First-principles data

| compound | space group | expt. | functional | remark | formation energy [eV per atom] |
|---|---|---|---|---|---|
| HoCoO3 | Pnma | - | DFT-LDA | - | -2.7 |
| mixed-valence perovskite AuCsI$_3$ | - | - | revTPSS | - | -0.7 |
| FeB-type NiY | Pnma, #62 | - | revPBE+D3 | - | -0.4 |
| 3R-zirconium dichloride | - | ZrCl2 (phase not stated): formation enthalpy = -124.3 kcal/mol (298 K) | DFT (r2SCAN) | - | -2.0 |
| Hf3Ge2 | P4/mbm | - | BEEF-vdW, with its ensemble's spread | - | -0.7 |
| rhombohedral perovskite cesium germanium chloride | - | - | BLYP | it relaxed far from the starting structure | -1.4 |
| Ru-In compound RuIn$_3$ | P4$_2$/mnm, #136 | - | DFT (PBE) | - | -0.1 |
| red bronze Mo$_3$KO$_9$ | C2/m, #12 | - | MS2 | - | -2.0 |
| KSb5S8 | Pc | - | r²SCAN, corrected for spin-orbit coupling | - | -0.5 |
| cubic perovskite lithium barium fluoride | - | - | hybrid DFT (HSE06) | - | -3.6 |
| chalcopyrite copper iron sulfide | - | formation enthalpy = -193.6 kJ/mol, or -0.5016 eV/atom (298.15 K) | vdW-DF2 | - | -0.5 |
| Ti-Au compound TiAu$_2$ | I4/mmm, #139 | - | revPBE | - | -0.4 |